First-principles data

CeRh$_{2}$Si$_{2}$ (I4/mmm) was studied in PBE, where its calculated band gap E$_{g}$ equals 0.0 eV. Experiment gives it a band gap of 0 eV (a metal, no gap).